Ag2TaNbO6 (space group C2)
functional: DFT (r2SCAN)
remark: doubtful: the cells may differ in a second way, such as a distortion that only some of them made, so their differences needn't come from the stated change
hole effective mass mh* harmonically averaged over directions: 1.345 m_0

ordered Si0.5Sn0.5 (space group P63/mmc)
functional: optB88-vdW
formation enthalpy: 0.41 eV atom⁻¹

BAs (boron arsenide), atomically thin sheet
functional: DFT-PBE
electron affinity χ: 4.20 eV

CoPt3Si4 (space group Pm)
functional: PET-OMat-S (machine-learned potential)
remark: without LO-TO splitting
highest Γ-point phonon frequency: 442 cm⁻¹

ZB gallium arsenide, +1.6% strain along the [110] axis, no transverse cell relaxation
functional: r2SCAN0
calculated minimum direct energy gap: 1.720 eV
experimental value: unstrained GaAs (F-43m): band gap = 1.5 eV (300 K)

ordered Sb2Se0.5Te2.5, atomically thin sheet, in-plane εxx = εyy = +1%
functional: PBE0@PBE
electron affinity χ: 4.16 eV

S4TiTl2Zn (space group C2/m), sheared by +4.5% between the [100] and [010] axes
functional: DFT-PBE
calculated band gap Eg: 0.44 eV

ordered Sn0.5Ge0.25Si0.25 (space group P3m1)
functional: DFT-PBEsol
wavenumber of the lowest-lying optical phonon at the Brillouin zone centre (negative if imaginary): 40.23 cm⁻¹

3R-molybdenum diselenide (space group R3m), biaxially strained by -2% in the (0001) plane
functional: GW (G0W0@PBE)
calculated band gap Eg: 1.12 eV
experimental value: MoSe2 (R3m): optical gap = 1.54 eV (nanostructure, 1 layer, photoluminescence)

ordered AlP0.25As0.75 (space group R3m)
functional: MACE-MPA-0 (machine-learned potential)
volume: 22.7 Å^3/atom

PtNi3GeSi3 (space group Pm), +2% biaxial strain in the (010) plane
functional: DFT-PBE
average DOS within approximately ±0.2 eV of the Fermi level: 0.336 states/eV per atom
E_strained − E_unstrained: 6.110 meV per atom
mean in-plane stress (negative in compression): 3.127 GPa

Na2HgI4 (space group I-4), +2% biaxial strain in the (001) plane, other dimensions held
functional: DFT-PBEsol
hole effective mass mh* harmonically averaged over directions: 0.895 m_0
E_strained − E_unstrained: 1.618 meV per atom
mean in-plane stress (negative in compression): 0.348 GPa

hexagonal zinc sulphide, wurtzite-type initial configuration
functional: WC
volume: 19.8 Å^3/atom
experimental value: volume = 19.81 Å³/atom (diffraction)

SnSi3C4 (space group P-43m), +0.5% uniaxial strain along [111]
functional: GFN1-xTB (tight binding)
E_strained − E_unstrained: 0.319 meV per atom
stress along the uniaxial loading direction (positive for tension): 1.760 GPa

AlFe2O9Sb3 (space group Cmmm)
functional: DFT-PBEsol
average DOS within approximately ±0.4 eV of the Fermi level: 0.374 states/eV per atom
degree of spin polarisation around EF: -44.68 %
maximum atom-resolved spin moment: 2.373 μ_B

CaF2-type nickel disilicide
functional: PET-MAD-S 1.6 (machine-learned potential)
volume: 12.9 Å^3/atom
experimental value: volume = 13.17 Å³/atom (diffraction)